crystal & space group & system & method & remark & result & experimental value \\
\hline
Ti2HfC3 & C2/m & uniaxial [100] strain of +1% & PET-MAD-S 1.6 (machine-learned potential) & - & volume per atom 11.1 Å^3/atom & - \\
HfGeSi2O8 & Pm & - & PBEsol & - & directional harmonic mean hole mass ⟨1/mh*⟩⁻¹ 1.591 m₀ & - \\
BaSrTi2O6 & Pmm2 & - & PBEsol & - & lowest zone-centre optic mode frequency (negative when imaginary) 29.35 cm-1; ⟨ε∞⟩ 6.160; orientationally averaged refractive index in the long-wavelength limit 2.482 & Ba0.5Sr0.5TiO3 (alloy, Pm-3m): electronic permittivity 5.48 (298 K, square of refractive index, film deposited at 50% OMR, refractive index squared), refractive index 2.37 (film, at 600 nm, 298 K) \\
CoGdB4 & Pbam & - & PBE+U & - & net magnetization 1.16 μB/atom & - \\
Sb2VFeO6 & R3 & - & PET-OMat-S (machine-learned potential) & not the ground state; without LO-TO splitting & maximum zone-center phonon frequency (no LO-TO splitting) 721 cm-1 & - \\
GeSi3 & P3m1 & - & WC & - & calculated minimum direct band gap 0.811 eV & - \\
B2 AuMn & - & +1.5% biaxial strain parallel to (111) & WC & - & electronic density of states near the Fermi level (within about 0.4 eV) 0.591 states/eV per atom; max. atomic spin moment ms 3.959 μ_B & unstrained AuMn (body-centred tetragonal, c/a < 1, P4/mmm): ordered moment 4.2 μB (for Mn) \\
ZrAl2SrO6 & P4/mmm & - & PBEsol & - & E_form -3.04 eV/atom & - \\
AlIn4Sb5 & Imm2 & - & PBEsol & - & E_form -0.08 eV/atom & - \\
TaCSi & P3212 & - & PET-OMat-S (machine-learned potential) & - & elastic stiffness constant C11 121.9 GPa; elastic stiffness constant C12 318.3 GPa; elastic stiffness constant C13 148.6 GPa; elastic stiffness constant C33 368.4 GPa; elastic stiffness constant C44 96.42 GPa & - \\
rock-salt BaTe & Fm-3m & uniaxial [001] strain of +1.2% & MACE-MPA-0 (machine-learned potential) & - & total energy per atom referenced to zero strain 1.336 meV/atom; uniaxial normal stress (compression negative) 0.786 GPa & - \\
B20 MnSi & P213 & - & LDA & - & electronic density of states near the Fermi level (within about 0.2 eV) 0.915 states/eV per atom; DOS spin polarization near EF -12.90 %; max. atomic spin moment ms 0.699 μ_B & ordered moment 0.4 μB (for Mn, roughly, in the limit of 0 K) \\
tetragonal rutile SnO2 & - & - & WC & - & volume per atom 12.6 Å^3/atom & volume 11.92 Å³/atom (diffraction) \\
cementite-type Ni3C & - & uniaxial [001] strain of +3.6% & LDA (VWN) & - & calculated band gap 0.00 eV & - \\
PtTe2 & - & sheet & HSE06 & - & EA 3.91 eV & - \\
body-centered cubic Nb & - & - & r2SCAN & - & electronic density of states near the Fermi level (within about 0.2 eV) 1.471 states/eV per atom; mean carrier speed at the Fermi energy 5.757 10⁵ m/s & - \\